DFT results

r2SCAN meta-GGA gives CaGeO2(OH)2 [Fdd2] an electronic permittivity by r2SCAN of 2.96.
r2SCAN meta-GGA predicts that Tl2SrHfS4 [C2/c] has an electronic permittivity by r2SCAN of 7.04.
r2SCAN meta-GGA predicts that CaFe2O4-type BaLa2O4 has an electronic permittivity by r2SCAN of 4.22.
r2SCAN meta-GGA gives K2NaSbSe4 [I-42m] an electronic permittivity by r2SCAN of 4.76.
r2SCAN meta-GGA predicts that CsBiMo2O8 [P-3m1] has an electronic permittivity by r2SCAN of 3.24.
r2SCAN meta-GGA predicts that ferruccite (NaBF4) has an electronic permittivity by r2SCAN of 1.77.
r2SCAN meta-GGA predicts that Ag2MgF4 [I4/mmm] has an electronic permittivity by r2SCAN of 2.81.
r2SCAN meta-GGA predicts that RbMo2SbO8 [P2/c] has an electronic permittivity by r2SCAN of 3.74.
r2SCAN meta-GGA predicts that LuThO3I [P4/nmm] has an electronic permittivity by r2SCAN of 4.58.
r2SCAN meta-GGA predicts that NaGeSbO5 [C2/c] has an electronic permittivity by r2SCAN of 3.29.
r2SCAN meta-GGA gives BiInBr6 [R-3] an electronic permittivity by r2SCAN of 5.21.
r2SCAN meta-GGA predicts that α-UO3 [P-3m1] has an electronic permittivity by r2SCAN of 8.96.
r2SCAN meta-GGA predicts that CsNa2CuO2 [I4/mmm] has an electronic permittivity by r2SCAN of 3.68.
r2SCAN meta-GGA gives Cs2SnGeBr6 [P21/m] an electronic permittivity by r2SCAN of 3.48.
r2SCAN meta-GGA predicts that SrAl4O7 [C2/c] has an electronic permittivity by r2SCAN of 2.66.
r2SCAN meta-GGA gives VO(PO4) [P4/n] an electronic permittivity by r2SCAN of 4.43.
r2SCAN meta-GGA gives SrCa(TeO3)2 [P21/c] an electronic permittivity by r2SCAN of 3.61.
r2SCAN meta-GGA predicts that K2AgNbO4 [Amm2] has an electronic permittivity by r2SCAN of 4.48.
r2SCAN meta-GGA gives scheelite-type RbIO4 an electronic permittivity by r2SCAN of 2.56.
r2SCAN meta-GGA predicts that InSbS2 [Pc] has an electronic permittivity by r2SCAN of 11.54.
r2SCAN meta-GGA predicts that NaAsSeS [Cc] has an electronic permittivity by r2SCAN of 6.79.
r2SCAN meta-GGA gives orthorhombic MgSiN2 [Pna21] an electronic permittivity by r2SCAN of 4.08.
r2SCAN meta-GGA gives Cs2Pb2O3 [R-3m] an electronic permittivity by r2SCAN of 4.48.
r2SCAN meta-GGA gives CaCd2P2 [P-3m1] an electronic permittivity by r2SCAN of 9.92.
r2SCAN meta-GGA gives chalcopyrite CuAlSe2 [I-42d] an electronic permittivity by r2SCAN of 6.88. In experiments on CuAlSe2 (I-42d), the electronic permittivity is 6.3 (chalcopyrite, from refractive index squared).
r2SCAN meta-GGA gives ZnInGaSe4 [I-4] an electronic permittivity by r2SCAN of 6.82.
r2SCAN meta-GGA predicts that Ba2CaWO6 [Fm-3m] has an electronic permittivity by r2SCAN of 4.18.
r2SCAN meta-GGA predicts that Tl2Pb2Ge2O7 [P-3m1] has an electronic permittivity by r2SCAN of 4.39.
r2SCAN meta-GGA predicts that Hf3GeO8 [P1] has an electronic permittivity by r2SCAN of 4.45.
r2SCAN meta-GGA gives TiPN3 [Pmc21] an electronic permittivity by r2SCAN of 6.97.
r2SCAN meta-GGA gives alpha-SnSe an electronic permittivity by r2SCAN of 18.97. As measured, it has an electronic permittivity of 16 (single crystal, along c, 295 K, far-infrared reflectance).
r2SCAN meta-GGA gives RbGaO2 [Pna21] an electronic permittivity by r2SCAN of 3.03.